Formula & Space group & System & lab value & Functional & Remark & Result \\
\hline
SnPbS$_{2}$ & R$\bar{3}$m & - & - & GGA-PBE & - & shear modulus (Hill average) 30.95 GPa; Young's modulus (Hill average) 77.67 GPa; elastic constant C11 91.79 GPa; elastic constant C12 27.31 GPa; elastic constant C13 39.26 GPa; elastic constant C33 79.89 GPa \\
Al5GaAs4Sb2 & P1 & - & - & GGA-PBE & - & longest distance from As to its first shell of neighbours 2.525 Å \\
YLaGeI$_{2}$ & - & isolated sheet & - & PW91+SOC & - & theoretical smallest direct gap 0.500 eV \\
CdPbSe$_{2}$ & P3m1 & - & - & revPBE & - & theoretical smallest direct gap 1.587 eV \\
Hf$_{2}$PbSiO$_{8}$ & P3m1 & - & - & HSE06@PBE & - & theoretical smallest direct gap 3.099 eV \\
CoPd2NiGe4 & Pm & +0.75% uniaxial strain along [001] & - & SevenNet-0 (machine-learned potential) & doubtful: it relaxed to a cell whose proportions differ from the given one's by over 8% & energy relative to the unstrained cell 0.152 meV/atom; uniaxial stress, positive in tension 0.452 GPa \\
gallium antimonide (GaSb) & - & - & - & r²SCAN & - & volume 28.8 Å³ per atom \\
In5P4Sb & R3m & -1% biaxial strain in the (11-20) plane & - & GGA-PBEsol & - & energy relative to the unstrained cell 1.648 meV/atom; mean in-plane stress, positive in tension -1.054 GPa \\
ZnMg$_{2}$O$_{3}$ & P$\bar{3}$m1 & uniaxially strained by -0.5% along [0001] & - & r²SCAN & - & theoretical band gap 3.93 eV \\
GaInS$_{3}$ & P6$_{3}$/mmc & - & - & GGA-PBE & doubtful: it includes the strain energy of another functional's geometry & energy of formation -0.46 eV per atom \\
alpha-lithium aluminate & - & at p = 3 GPa & - & r2SCAN+D3(BJ) & - & theoretical band gap 7.67 eV \\
SnRu$_{2}$SrO$_{6}$ & Fm$\bar{3}$m & - & - & GGA-PBEsol & - & energy of formation -1.41 eV per atom \\
SnGeS$_{4}$ & I$\bar{4}$ & - & - & PBE0@PBE & - & theoretical smallest direct gap 3.740 eV \\
AlV & P-6m2 & +0.75% biaxial strain in the (0001) plane & - & GGA-PBE & - & theoretical band gap 0.00 eV \\
Al3PAs2 & Imm2 & - & - & GGA-PBEsol & doubtful & mean electron mass 0.31 electron masses \\
CrSbI & P$\bar{6}$m2 & with the lattice vectors of WSbI & - & rev-vdW-DF2 & - & theoretical band gap 0.00 eV \\
Al$_{2}$PAs & R3m & - & - & DFT-LDA & - & volume 21.4 Å³ per atom \\
ZrTaBa$_{2}$O$_{6}$ & P4/mmm & at p = 2.5 GPa & - & r²SCAN & - & volume 14.1 Å³ per atom \\
Al$_{2}$YLaO$_{6}$ & I$\bar{4}$2m & uniaxially strained by -3.6% along [100] & - & GGA-PBEsol & - & hole mass (harmonic mean over directions) 0.952 m_e; energy relative to the unstrained cell 14.17 meV/atom; uniaxial stress, positive in tension -12.27 GPa \\
vanadyl molybdate (VMoO$_{5}$) & P4/n & +3.6% [001]/[110] shear strain & unstrained VMoO5 (P4/n): band gap 1.6 eV (photoacoustic spectroscopy) & rSCAN & - & theoretical band gap 0.63 eV \\
ZrTiCa$_{2}$O$_{6}$ & P4/mmm & - & - & GGA-PBE & - & shear modulus (Hill average) 91.36 GPa; Young's modulus (Hill average) 231.3 GPa; elastic constant C11 283.2 GPa; elastic constant C12 130.9 GPa; elastic constant C13 83.17 GPa \\
Ni$_{4}$PdCoFe$_{2}$ & C2/m & - & - & LAK & - & density of states within about 0.2 eV of the Fermi level 0.394 states/eV per atom; spin polarisation near the Fermi level -35.49 %; largest spin moment on one atom 3.258 μB \\
calcium zirconate (CaZrO$_{3}$) & P4mm & - & - & GGA-PBEsol & - & hole mass (harmonic mean over directions) 1.611 m_e \\
Mo$_{7}$W & P2/m & +1.2% [001]/[010] shear strain & - & GGA-PBEsol & - & mean distance to the nearest neighbour 2.697 Å; shortest distance from Mo to its first shell of neighbours 2.694 Å; longest distance from Mo to its first shell of neighbours 2.729 Å \\
ZnCdS$_{2}$ & P3m1 & -1% (11$\bar{2}$0) biaxial strain & - & GGA-PBEsol & - & strain normal to the (11-20) plane 1.071 % \\
Ga$_{2}$PAs & F$\bar{4}$3m & - & - & MACE-MPA-0 (machine-learned potential) & - & volume 22.2 Å³ per atom \\
Si$_{2}$CGe & I$\bar{4}$2d & +2% biaxial strain in (001), no Poisson relaxation & - & PET-MAD-S 1.6+D3(BJ) (machine-learned potential) & - & lowest optical phonon at the zone centre (negative if imaginary) 164.0 cm⁻¹ \\
gold (Au) & - & at p = 8 GPa & Au (Fm-3m) at ambient pressure: band gap 0 eV (a metal, no gap) & LDA+SOC & - & theoretical band gap 0.00 eV \\
AlB$_{2}$P$_{2}$Sb & P3m1 & with the lattice vectors of AlB$_{2}$P$_{2}$As & - & GGA-PBE & - & elastic constant C44 55.98 GPa; Poisson's ratio (Hill average) 0.302; longitudinal speed of sound in a polycrystal 7.501 km/s; transverse speed of sound in a polycrystal 3.996 km/s; elastic Debye temperature 534.4 K \\
rutile titanium dioxide & P4$_{2}$/mnm & - & formation enthalpy -945 kJ/mol (rutile, 298 K) & GGA-PBEsol & - & energy of formation -3.11 eV per atom \\
NiPt$_{2}$CoSi$_{4}$ & Pm & - & - & SevenNet-0 (machine-learned potential) & - & energy of formation -0.62 eV per atom \\
La2NiAlO6 & P4/mmm & - & - & GGA-PBEsol & - & volume 10.8 Å³ per atom \\